CaN2 [I4/mmm], (100) surface, 5.3 Å film
functional: DFT-r2SCAN
surface formation energy: 0.72 J m⁻²

VAsBr [P3m1, No. 156]
functional: PBE+D3(BJ)
magnetization M: 0.24 μ_B/atom

NbWMo [Fmm2, No. 42], (010)-oriented surface, 6.7 Å thick film
functional: DFT-PBE
work function Φ: 4.87 eV

LiZn, thin film exposing the (001) face, around 7 angstroms thick, outermost lithium swapped out for magnesium
functional: DFT (LDA)
average distance from each atom to its closest neighbor: 2.573 Å
height difference Δz between the highest and lowest atoms: 6.473 Å
minimum distance d_min from a substitution site to any atom in the rest of the slab: 2.739 Å

Ta₆SnPb [Pm-3, No. 200], neutral Pb vacancy (VPb), 32-atom supercell, referenced to the pure elements
functional: DFT-PBE
remark: doubtful: it includes the strain energy of another functional's geometry
E_f: 2.32 eV

α-germanium monoselenide [Pnma, No. 62], two-dimensional (2D) nanosheet, 2 layers thick
functional: DFT-r2SCAN
electron affinity: 3.47 eV
measured: GeSe (Pnma): electron affinity = 4.27 eV (ionisation energy less the band gap)

ordered AlAs₀.₇₅Sb₀.₂₅ [P3m1, No. 156], neutral Al vacancy (VAl) (site 1 of 4), 32-atom supercell, referenced to the pure elements
functional: DFT-PBE
remark: doubtful: it includes the strain energy of another functional's geometry
E_f: 3.13 eV

rocksalt titanium monocarbide, Ti-site Mo (MoTi), site fraction 1/16
functional: DFT-r2SCAN
electronic DOS in a window of about ±0.4 eV centered on the Fermi energy: 0.205 states/eV per atom